Simulation summary

When Li₃NpS₄ (Fmmm, orthorhombic) is calculated with DFT (PBEsol), the theoretical bandgap energy is 0.0 eV. When Ag₂Al (Cmmm, orthorhombic) is calculated with r2SCAN meta-GGA, the theoretical bandgap energy is 0.0 eV. When Co₃Pd₂ (P-3m1, trigonal) is calculated with BEEF-vdW, the theoretical bandgap energy is 0.0 eV. We ran DFT (PBEsol) on CrTi₂HfN₄ (Cmmm, orthorhombic) (+1% strain along the [010] axis, no transverse cell relaxation) and found that its theoretical bandgap energy is 0.0 eV. We ran HSE06 hybrid DFT on TiNi₅ (P6₃/mmc, hexagonal) and found that its theoretical bandgap energy is 0.0 eV. We ran HSE12s on trinickel tetraselenide (Fd-3m, cubic) ((001) biaxial strain, ε = +1.5%) and found that its theoretical bandgap energy is 0.0 eV. In the lab, unstrained Ni3Se4 (C2/m) shows a band gap of 0 eV (metallic, no gap). When cesium fluorosilicate (Fm-3m, cubic) ((111) biaxial strain, ε_∥ = +2%, ε_⊥ = 0) is calculated with DFT (PBEsol), the theoretical bandgap energy is 7.0 eV. We ran PBEsol+DMFT on Fe2O3 (Ia-3) and found that its theoretical bandgap energy is 3.8 eV. Experiment gives it a band gap of 1.9 eV (β). We ran HSE06@PBE on a 2D form of ordered As₂S₁.₅Te₁.₅ (isotropic in-plane strain of -3%) and found that its theoretical bandgap energy is 1.1 eV. We ran HSE06 hybrid DFT on zinc(II) oxide ((10-10) biaxial strain, ε = -1.2%) and found that its theoretical bandgap energy is 2.5 eV. Measurements on unstrained ZnO (P63mc) find a band gap of 3.4 eV (0 K). When ordered Cs₀.₅K₀.₅TlSe₂ (I422, tetragonal) (I422 ordering, 100% unlike pairs) is calculated with r2SCANh, the theoretical bandgap energy is 2.0 eV. We ran r2SCAN meta-GGA on AcMnTeO₆ (P312, trigonal) and found that its theoretical bandgap energy is 0.0 eV.